First-principles data

1. otherwise uncovered Si0.5Ge0.5(001)-2×1, commensurate with the silicon lattice at −2.0% strain, reaction H* + H* → H2(g) (recombinative desorption) at neighbouring atoms of two dimers in one row (Si-H and Ge-H), 2.36 nm² cell: r2SCAN+rVV10 (remark: this method missed its lab check on barriers; a higher saddle may lie on the way; one random arrangement of the alloy) barrier height 2.36 eV, energy barrier of the reverse surface reaction, from adsorbed products 0.80 eV
2. TiO2 (rutile phase, 8-f.u. supercell, 1 Ti replaced with Si), (001) film at +2% biaxial strain, space group C2, the ideal rutile cell's axes a ≤ b: LDA (remark: the same calculation in r2SCAN+rVV10 missed its lab check; functionals disagree on how polar it is; the cell is polar, so this may be a frozen ferroelectric's response; r2SCAN+rVV10 missed a lab check of how strain shifts anatase's soft mode; undoped rutile TiO2 comes out much too soft) soft-mode frequency (E ∥ a) 50 cm^-1, soft-mode frequency along the b axis 50 cm^-1, frequency of the soft mode polarized along c 117 cm^-1, soft-mode fraction of the ionic dielectric constant along a 0.15, Δε_soft/ε_ion along b 0.15, soft-mode dielectric strength normalised to the sum over all polar phonons (E ∥ c) 0.33
3. methylated silica glass (SiCOH) with three Si atoms per methyl group (simulation cell Si30C10O55H30), one H2O molecule, at one cell's lowest site, centred 2.68 Å from the nearest atom of the undisturbed glass, closest contact H to O 2.14 Å: r2SCAN+rVV10 (remark: not checked against measurements; the glass is a bond-switching model) incorporation energy relative to the isolated gas species (negative if bound) -0.50 eV, zero-point energy correction to the solution energy 0.07 eV
4. process CHF2O(g) + e⁻ → CHF2(g) + O⁺(g) + 2e⁻, parent molecule: difluoromethoxy radical: CCSD(T)//ωB97X-D3(BJ) (remark: not checked against measurements) reaction threshold energy from thermochemistry at 0 K 17.69 eV
5. metal-insulator-metal stack (amorphous Al2O3, TaN(001) electrodes, O excess of 4.8 atoms/nm²), Al atom (bonded to 5 O at 1.78 to 1.95 Å; 3.3 Å into the amorphous Al2O3 from the electrode's outer plane) in a stack: PBEsol ΔSCF on r2SCAN geometries (remark: atoms' shifts narrowly missed their lab check; one small model of the interface; the stack has a lower, rebuilt form; the shift's zero is unsure by a few tenths of an eV; the frozen core made Al's shifts 12% off in test molecules) Al 2p binding energy shift relative to the average in amorphous Al2O3 at 3 to 5.5 Å from the metal -0.19 eV, initial-state component of the Al 2p BE shift (vs. mean BE 3–5.5 Å from the metal in a-Al2O3) -0.04 eV, electronic relaxation contribution to the Al 2p BE shift vs. the average over aluminum atoms 3 to 5.5 Å from the metal in amorphous Al2O3 -0.15 eV
6. bare α-Al2O3 (0001) substrate, B atom (bonded to 3 Cl, and to O of the surface) of intact adsorbed BCl3, coverage 0.73 per nm²: r2SCAN ΔSCF on r2SCAN+rVV10 geometries (remark: its lab check passed, but had no case like this; at best metastable, as a reacted form is lower; a bond of the surface opens) EB(B 1s) (adsorbate-free surface E_vac = 0, calibrated to one experimental line) 199.20 eV
7. monoclinic HfO2 (P21/c), interstitial Mo, net spin 2 μB at charge +4 and 1 μB at charge +3: HISS (remark: the spin is unsure; an unsure charge correction; this method missed its lab check) (4+/3+) level relative to the valence band maximum 2.44 eV, (4+/3+) level's depth below the conduction band minimum 4.13 eV
8. wurtzite GaN with 33.3% Y on the cation sublattice, (0001) film at -2% biaxial strain, one quasi-random Ga32Y16N48 cell, single domain: LDA (remark: the same calculation in r2SCAN+rVV10 missed its lab check) clamped-film piezoelectric coefficient d33,f along the film normal 5.58 pm/V
9. W substitutional at the Mo site of freestanding single-layer 2H-MoTe2: r2SCAN+rVV10 (remark: a lower bound, as the guest's own compounds aren't counted; not checked against measurements) formation energy in charge state 0, Mo-rich conditions, with W in equilibrium with bcc W 0.66 eV, formation energy in charge state 0, Te-rich conditions, with W in equilibrium with bcc W 0.00 eV
10. a-In–Ga–Zn–O with cation ratio In:Ga:Zn = 1:3:2, In atom (neighbours O at 2.05, 2.08, 2.14 and 2.28 Å; nearest metal Ga at 2.87 Å; 5.02 Å from the defect) at an O vacancy holding one H (charge 0; as H on metal; the missing O was bonded to 2 Ga and 1 Zn; nearest metals Ga at 1.9 Å, Zn at 1.9 Å, Ga at 2.5 Å, Ga at 3.2 Å and In at 3.4 Å): LAK on r2SCAN geometries (remark: not checked against measurements; a learned potential made the glass; the isotropic part lacks core polarization; this form is never the stable one in HSE06) isotropic hyperfine constant A_iso of ¹¹⁵In 1957 MHz, ¹¹⁵In hyperfine interaction along the principal axis of weakest coupling 1898 MHz, intermediate-magnitude principal value of the ¹¹⁵In hyperfine tensor 1904 MHz, ¹¹⁵In hyperfine interaction along the principal axis of strongest coupling 2068 MHz
11. gaseous GeEtCl3⁻, doublet, anion of: trichloro(ethyl)germane: ωB97X-D3(BJ) center–ligand internuclear distance R(Ge–C) 1.972 angstrom, smallest germanium–chlorine internuclear separation (central atom to ligand) 2.233 angstrom, longest center-to-ligand Ge–Cl distance 2.392 angstrom, minimum bond angle θ(C–Ge–Cl) 96 degrees, largest C–Ge–Cl bond angle 101 degrees, θ_min(Cl–Ge–Cl) 102 degrees
12. transition state for the gas-phase addition reaction MoOCl4 + N2H4 → Mo(NH2NH)(OH)Cl4, singlet path: ωB97X-D3(BJ) length of the H-N bond being cleaved 1.32 angstrom, H-N Mayer bond order (breaking bond) 0.37, Mo-N distance (forming bond) 2.15 angstrom, forming-bond Mo-N Mayer BO 1.34, H-O distance (forming bond) 1.19 angstrom, forming-bond H-O Mayer BO 0.52
13. Ru impurity at the coincidence-matched Cu(111)/Ta(110) (bcc) heterointerface, one solute atom per 0.78 nm², matched at 14:10 surface cells, rotated by 10.2°, Ta strained by 3.1% and -2.7%: GGA-PBEsol (remark: the same calculation in r2SCAN missed its lab check; an idealized interface, with no sites tried inside the Ta; the conductor would break within itself first) change in ideal work of separation per segregant atom, Rice-Wang thermodynamic model, segregant on the Cu fracture surface (negative if embrittling) 1.31 eV
14. NiAl (nickel monoaluminide) (Pm-3m), N interstitial (N(i)), another low site, N next to 2 Al and 4 Ni, 1.43 Å from the nearest ideal Al site: r²SCAN net Bader charge of nitrogen -1.83 e, volume of the N atom's Bader basin 10.2 Å^3
15. first transition state in the aqueous cleavage of the In-O bond of In(OH)2(H2O)-OGa(OH)2(H2O) (a cluster model of an oxide of In, Ga, Zn or Sn, such as IGZO or ITO) by HF2⁻, 3 further explicit waters, etchant at 1 mol/L, a path on which the metal first binds the new group; at this point: In-F forms and In-O breaks: ωB97M-V/SMD//B3LYP-D4 Wiberg index of the scissile In–O bond to the leaving group 0.31, partial charge on the central In from IAO population analysis 1.57 e, IAO charge on the leaving O -0.88 e, forming-bond In–F Wiberg index 0.15
16. gaseous Al(OH)2⁻, singlet, anion of: dihydroxoaluminium: ωB97X-D3(BJ) zero-point energy EZP 0.713 eV, lowest harmonic frequency 240 cm^-1, maximum harmonic wavenumber ν̃_max 3903 cm^-1
17. gas-phase reaction B(allyl)Me2 → BMe2 + allyl: a collision-limit estimate on ωB97M-V//PBE0-D3(BJ) (remark: not checked against measurements) log10(k∞,max/s⁻¹) at 200 °C -21.9, log10(k∞,max/s⁻¹) at 300 °C -14.8, log10(k∞,max/s⁻¹) at 400 °C -9.7
18. Rh3Li2B2 (Pbam), r2SCAN structure, axes c < a < b: r²SCAN vF (Fermi-surface average) 6.82 ×10⁵ m/s
19. N substituting for O in a TaC(001)/monoclinic HfO2(001)/TaC(001) stack, 2.1 Å from the electrode's outer plane at interface 1, at a site bonded to 2 Hf + 1 Ta, 7.5×10¹³ per cm²: LAK (remark: one site in one model; not checked against measurements) E_form (EF = electrode Fermi level, μ referenced to molecular N2 and O2) 2.96 eV
20. the reaction SiBrN(CH3)2* → SiN(CH3)2* + Br* on Si-terminated hexagonal MoSi2(10-11): harmonic transition-state theory on optB88-vdW//rev-vdW-DF2 (remark: the same calculation in rev-vdW-DF2 missed its lab check on barriers; the surface itself rearranges) log₁₀(k_−1/s⁻¹), reverse step, per site with θ = 1 for each reacting adsorbate, T = 300 °C 4.7
21. amorphous Ga2O3, O atom (bonded to 3 Ga; 2.70 Å from the defect) at interstitial H (charge -1; as H on metal; nearest metals Ga at 1.5 Å, Ga at 2.7 Å, Ga at 2.9 Å, Ga at 3.1 Å and Ga at 3.4 Å): r²SCAN (remark: not checked against measurements; a learned potential made the glass; usually not the lowest form at this charge; without the cell's charged background, about 0.2 eV higher per unit of positive charge; with the core hole its sign may differ) initial-state O 1s core-level binding energy shift relative to the O average in the defect-free film -0.45 eV, O 1s binding energy shift in the initial-state approximation, relative to the same atom without the defect 0.00 eV
22. Zr3O (P6_322), r2SCAN structure: r2SCAN + Boltzmann transport with a constant mean free path (remark: not checked against measurements) orbital contribution to the transverse MR ratio (3-axis avg., B·λ = 100 T·nm) 1.1 %, orbital contribution to the transverse MR ratio (3-axis avg., B·λ = 1000 T·nm) 24 %, longitudinal orbital magnetoresistance Δρ/ρ at Bℓ = 100 T nm, averaged over three axes 0.56 %, longitudinal orbital magnetoresistance Δρ/ρ at Bℓ = 1000 T nm, averaged over three axes 10 %
23. organosilicate glass (SiCOH) with one methyl group to each Si (modelled as Si22C22O33H66), one H2O molecule, at one cell's lowest site, centred 2.51 Å from the nearest atom of the undisturbed glass, closest contact H to O 2.07 Å, at rest: r2SCAN+rVV10 (remark: the glass is a bond-switching model) harmonic vibrational frequency of the guest's highest mode with the glass atoms frozen 3770 cm^-1, 2nd highest harmonic frequency of the guest (host atoms fixed) 3670 cm^-1, 3rd highest harmonic frequency of the guest (host atoms fixed) 1610 cm^-1, 4th highest harmonic normal-mode frequency of the gas species with the glass network fixed 510 cm^-1, 5th highest harmonic normal-mode frequency of the gas species with the glass network fixed 450 cm^-1, 6th highest harmonic normal-mode frequency of the gas species with the glass network fixed 410 cm^-1
24. clean W(110) surface, reaction Hf(NMe2)4 → C8H23HfN4* + H* (by C-H scission; Hf(NMe2)4 = tetrakis(dimethylamido)hafnium) at a full inhibitor layer of 2,2,6,6-tetramethyl-3,5-heptanedione (enol) (bound by Hthd → C11H19O2* + ½ H2; 1.3 per nm²), 1.48 nm² cell, gas at 10 Pa: transition-state theory on optB88-vdW//r2SCAN+rVV10 (remark: not checked against measurements; assumes that the H is carried off; other bonds change too; with estimated vibrations) log10 of the net turnover frequency in s⁻¹ at 150 °C, neglecting competing reactions -6.1, log10 of the net turnover frequency in s⁻¹ at 250 °C, neglecting competing reactions -6.3, log10 of the net turnover frequency in s⁻¹ at 350 °C, neglecting competing reactions -6.3
25. Hf(NEtMe)4 adsorbed on Si(111), with one CH3 on each top Si atom, coverage 0.65 per nm², intact: rev-vdW-DF2//r2SCAN+rVV10 (remark: not checked against measurements) adsorption energy E_ads (negative = exothermic) -0.61 eV
26. the reaction ScCl* → Sc* + Cl* on Sc/Si-terminated ScSi(010) (axes c < a < b): optB88-vdW//rev-vdW-DF2 (remark: this method puts whole depositions too far uphill; the program warned about an electronic state) ΔE of reaction with adsorbates at infinite separation 0.58 eV
27. gas-phase reaction InEt → InH + C2H4: ωB97M(2)//PBE0-D3(BJ) (remark: not checked against measurements) ΔH_rxn at 298 K 103.7 kJ mol⁻¹
28. first intermediate in the aqueous cleavage of the Si-N bond of Si(NH2)2F-NHSiH3 (a cluster model of silicon nitride) by water (helped by H2PO4⁻), 3 further explicit waters, etchant at 1 mol/L, associative path; at this point: adduct: B3LYP-D4/C-PCM distance between the central Si and the leaving N 1.728 angstrom, interatomic distance between Si and O in the new bond 1.936 angstrom, angle between the newly formed bond and the leaving-group bond 89 degrees
29. amorphous WO3 surface bearing 4.1 OH groups per square nanometer, a model of the native oxide on W metal, reaction Ru(tmm)(CO)3 → Ru(tmm)(CO)2* + CO (Ru(tmm)(CO)3 = tricarbonyl(trimethylenemethane)ruthenium) at a full inhibitor layer of trimethoxy(propyl)silane (bound by Si(nPr)(OMe)3 + H* → SiC5H13O2* + CH4O; 2.0 per nm²), less one molecule per cell,, 1.46 nm² cell: optB88-vdW//r2SCAN+rVV10 (remark: not checked against measurements; from a constrained structure, not a true saddle; one patch of a glass that a learned potential made) apparent activation energy relative to the separated reactants 1.10 eV, transition-state energy relative to the adsorbed state 2.16 eV, shift of the transition-state energy by the inhibitor, inhibited less uninhibited surface, each at its best site 0.36 eV
30. B2 ZnSc: rev-vdW-DF2 (remark: not checked against measurements) formation energy -0.40 eV per atom [expt.: formation enthalpy -83 kJ/mol (298 K, high-temperature direct synthesis calorimetry)]
31. α-cristobalite SiO2(101) slab with 4.9 single Si–OH groups per square nanometer of surface, reaction O-SiH2I* + H → O-SiHI* + H2 (hydrogen abstraction by a radical; following O-H* + SiH2I2 → O-SiH2I* + HI; the grafted Si is bonded to one O of the surface), 1.63 nm² cell: r2SCAN+rVV10 (remark: not checked against measurements; no saddle was found) activation barrier (from the start of the path) 0.00 eV, overall barrier Eb (biggest climb from any state to a downstream state, up to and including desorption) 0.09 eV
32. 4H-carborundum, Mg interstitial (Mg(i)), 4H polytype, charge +2: GGA-PBEsol (remark: from a small supercell, whose images affect the defect strongly) distance from Mg to each of its 4th through 6th closest Si neighbors 2.47 angstrom, bond-stretching force constant k between Mg and its 4th through 6th closest Si atoms 6.5 eV/Å²